Simulation summary

Crystal; Symmetry; System; measured; Theory; Remark; Result
AgGaSnS₄; I-4; tin-site bismuth, sublattice concentration 1/5; -; hybrid DFT (HSE06); -; "calculated largest gap near EF 1.199 eV; calculated highest occupied to lowest unoccupied eigenvalue gap 0.792 eV; net μ_spin per cell 1 μ_B; highest spin moment of any atom 0.149 μ_B"
In3NP2; Imm2; -; -; DFT (PBEsol); -; volume per atom 22 Å^3/atom
CdZnS2; Pna21; (100) surface, 10.2 Å film; -; HISS; doubtful: it includes the strain energy of another functional's geometry; surface energy σ 0.4 J/m^2
Ca₂Y₂Au₃; R-3m; -; -; SCAN+rVV10; doubtful: it includes the strain energy of another functional's geometry; ΔHf -0.9 eV/atom
tetradymite-type Sb₂SeTe₂; -; antimony-site gold, sublattice concentration 1/14; undoped Sb2SeTe2 (R-3m): band gap = 0.34 eV (296 K, optical transmission); HSEsol; -; calculated largest gap near EF 0.396 eV
Rb4K2Fe2O5; Cm; Ni substituting for Fe (site 1 of 2), 1 in 4; -; r2SCAN+rVV10; -; "net μ_spin per cell 2 μ_B; highest spin moment of any atom 3.238 μ_B"
breyite (CaSiO3); P-1; Na substituting for Ca (site 3 of 3), 1 in 6; -; hybrid DFT (HSE06); -; "calculated largest gap near EF 4.566 eV; calculated highest occupied to lowest unoccupied eigenvalue gap 1.826 eV; net μ_spin per cell 1 μ_B; highest spin moment of any atom 0.474 μ_B"
BaLa₃; R-3m; (10-10) facet, t_film = 10.8 Å; -; DFT (r2SCAN); -; DOS within ~0.2 eV of EF 1.680 states/eV per atom
ZrTe; P4/nmm; sheet, 1 layer; -; PET-MAD-S 1.6+D3(BJ) (machine-learned potential); -; ΔHf -1.0 eV/atom
TiRu₂Ni₃Al₄; -; thin (110)-oriented layer, film thickness ~8 Å; -; DFT (r2SCAN); -; electron work function 4.7 eV
CuAsSe; Pnma; -; -; BLYP; -; DOS within ~0.4 eV of EF 0.125 states/eV per atom
CrTi₂Ge₂; P4/mbm; titanium-site zirconium, sublattice concentration 1/12; -; DFT (r2SCAN); -; "length of lattice vector a 6.443 Å; c 3.633 Å; average nearest-neighbor distance at the 6-coordinate dopant site 2.707 Å; ΔV_atom/V_atom 1.463 %"
LaPtGa₂Al; Imm2; (100) facet, t_film = 12.8 Å; -; DFT (r2SCAN); -; electron work function 4.0 eV
Pu2Pt2In; P4/mbm; (100) surface, 3.8 Å film; -; r2SCAN+SOC; not the ground state; electron work function 2.7 eV
Nb₄CoAs; P4/mcc; (101) facet, t_film = 3.9 Å; -; DFT (PBEsol); -; surface energy σ 2.2 J/m^2
VNiGe; P2₁/m; (001) facet, t_film = 20.1 Å; -; DFT (PBEsol); -; surface energy σ 2.9 J/m^2
Sr₃Ti₂RuO₉; P-3m1; -; -; hybrid DFT (HSE06); -; highest spin moment of any atom 1.498 μ_B
VMoRu; P4/nmm; (100) facet, t_film = 12.1 Å; -; r2SCAN+SOC; -; electron work function 3.8 eV
vanadium diselenide; -; selenium-site iodine in a sheet, sublattice concentration 1/24; -; DFT (r2SCAN); doubtful; electron work function 5.1 eV
UNI; -; neutral U vacancy in a sheet, 24-atom cell; -; DFT (PBEsol); -; "thickness t measured between outermost atomic centres 5.966 Å; average outward relaxation of the first-neighbor shell around the defect 0.218 Å; maximum displacement of a host atom from its unrelaxed position 0.219 Å"
Ta₂WMo₆; C2/m; (001) facet, t_film = 9.8 Å; -; hybrid DFT (HSE06); doubtful: it includes the strain energy of another functional's geometry; surface energy σ 3.5 J/m^2
MgRuCoSi; F-43m; (110) facet, t_film = 6.2 Å; -; DFT (r2SCAN); -; "mean nearest-neighbor separation 2.440 Å; geometric slab thickness excluding atomic radii 5.100 Å; minimum distance between any two atoms 2.357 Å"
VPd; -; (001) film, about 12 Å thick; -; DFT (PBEsol); -; "length of lattice vector a 3.058 Å; mean nearest-neighbor separation 2.571 Å; thickness t measured between outermost atomic centres 10.13 Å"
Rh2Co3; R-3m; (10-11) surface, 8.9 Å film; -; DFT (PBEsol); -; net spin moment 1.2 Bohr magnetons per atom
Mn3Fe4; R3m; -; -; MEAM (force field); not the ground state; wavenumber of the lowest-lying optical phonon at the Brillouin zone centre (negative if imaginary) 41.03 cm-1
LiNbO3-type lithium tantalate; -; lithium-site beryllium, sublattice concentration 1/8; -; DFT (r2SCAN); -; "length of lattice vector a 5.094 Å; c 13.90 Å; average nearest-neighbor distance at the 6-coordinate dopant site 2.231 Å; ΔV_atom/V_atom -1.119 %"
Hf₂N₂Se; P6₃/mmc; -; -; MS-PBEl; doubtful: it includes the strain energy of another functional's geometry; ΔHf -1.6 eV/atom
HfCo2NiSi5; P3m1; Sn substituting for Si (site 5 of 5), 1 in 20; -; hybrid DFT (HSE06); -; substitution energy E_sub 1.0 eV
Rb₂LiAs; Cmcm; lithium-site manganese, sublattice concentration 1/8; -; DFT (PBEsol); -; "net μ_spin per cell 4.009 μ_B; highest spin moment of any atom 3.720 μ_B"
ZrPtPd2; P4/mmm; neutral Pd-on-Zr antisite, 32-atom cell; -; DFT (r2SCAN); -; "average outward relaxation of the first-neighbor shell around the defect 0.006 Å; maximum displacement of a host atom from its unrelaxed position 0.021 Å"
L12 TaCo₃; -; -; -; DFT-LDA; -; DOS within ~0.4 eV of EF 1.156 states/eV per atom
SnPt₂SSe₅; P3m1; neutral vacant selenium site (site 2 of 5), 36-atom simulation cell; -; rVV10; -; DOS within ~0.4 eV of EF 0.274 states/eV per atom